Simulation summary

crystal & symmetry & case & measured & theory & remark & V/N [Å3/atom] \\
\hline
TiPtS3Se & P3m1 & -1.6% biaxial strain in the (0001) plane & - & rVV10 & - & 20.1 \\
Ti4AuInC2 & P-6m2 & - & - & hybrid DFT (HSE06) & - & 14.3 \\
Hf2Ta2C3N & Pmmm, orthorhombic & - & - & DFT-PBEsol & - & 11.4 \\
BaSnTe2 & R-3m & - & - & HSEsol & - & 36.7 \\
BaPt4Cd & F-43m, cubic & biaxially strained by -2% in the (001) plane & - & PET-MAD-S 1.6 (machine-learned potential) & - & 19.2 \\
Cu2InSnSb2 & R3m & - & - & PET-OMat-S (machine-learned potential) & doubtful: it relaxed to a cell whose proportions differ from the given one's by over 8% & 23.0 \\
V2Sn & I4/mmm & +2% biaxial strain in the (100) plane & - & DFT-PBEsol & - & 15.7 \\
CdMg3S2Te2 & Pm & -1.5% biaxial strain in the (001) plane & - & DFT (r2SCAN) & - & 27.9 \\
EuGe2-type barium silicide & - & biaxially strained by -0.75% in the (10-10) plane & unstrained BaSi2 (P-3m1): volume = 25.20 Å³/atom (diffraction) & SOGGA & - & 23.7 \\
ZrGeTe & P4/nmm, tetragonal & - & volume = 21.42 Å³/atom (diffraction) & MACE-MPA-0 (machine-learned potential) & - & 21.6 \\
Ta2NiAl3 & R-3m, rhombohedral & - & - & EAM (force field) & doubtful: it relaxed to a cell whose proportions differ from the given one's by over 8% & 16.0 \\
Al3PAs2 & P3m1, trigonal & - & - & DFT-PBEsol & - & 22.1 \\
NbNiSn & F-43m, cubic & pressure: 4.5 GPa & - & hybrid DFT (HSE06) & - & 17.1 \\
Ga3AsBi2 & P3m1 & - & - & r2SCAN+D3(BJ) & - & 28.4 \\
BaCaSr4In2O2 & I4/mmm & - & - & r2SCAN+D3(BJ) & - & 27.5 \\
LaAu3B & Pm-3m, cubic & - & - & DFT-PBEsol & - & 18.6 \\